At the r²SCAN level, Rh5Te8 (P-3m1) shows a lattice parameter along the a axis of 7.950 Å and a c of 5.591 Å. According to HSE, Nb(Ta) (site 2 of 3) in trigonal C2Ga2MnTa3 (#156) (1/12 substitution) has a density of states within about 0.4 eV of the Fermi energy of 0.245 states/eV per atom, a spin polarization P close to the Fermi level of 8.28 %, a net μ_spin per cell of 13.51 μ_B and a largest local spin magnetic moment μ_spin of 3.680 μ_B. In experiments on Br3CsNi (P63/mmc), a = 7.431, c = 6.202 Å (100 K, diffraction). At the HSE level, hexagonal Br3CsNi (#194) shows a lattice parameter along the a axis of 7.667 Å, a c of 6.339 Å, a crystallographic density D_x of 4.439 g/cm³, a mean nearest-neighbour distance of 2.825 Å and a minimum atomic pair distance r_min of 2.571 Å. According to r²SCAN, Lu substituting for Ti in ilmenite NiTiO3 (R-3) (1 in 8) (remark: not the ground state) has a net μ_spin per cell of 15 μ_B and a largest local spin magnetic moment μ_spin of 1.646 μ_B. According to GGA-PBEsol, Li(Pd) in rhombohedral AgCaPdZn (#160) (1/8 substitution) has a density of states within about 0.4 eV of the Fermi energy of 0.414 states/eV per atom. At the TM level, Ag(Pt) (next to 3 Pt and 3 Te) in mitrofanovite Pt3Te4 (1/12 substitution) (remark: doubtful: it includes the strain energy of another functional's geometry) shows an energy of substitution of 1.15 eV. At the r²SCAN level, the (010) surface of BaPt2GeBi (P21/m) (9.3 Å film) shows a work function φ of 3.47 eV. According to GGA-PBEsol, a (100)-oriented tetragonal Cr3MoRh4 surface (#139) (5.6-Å-thick slab) (remark: not the ground state; doubtful) has a work function φ of 4.72 eV.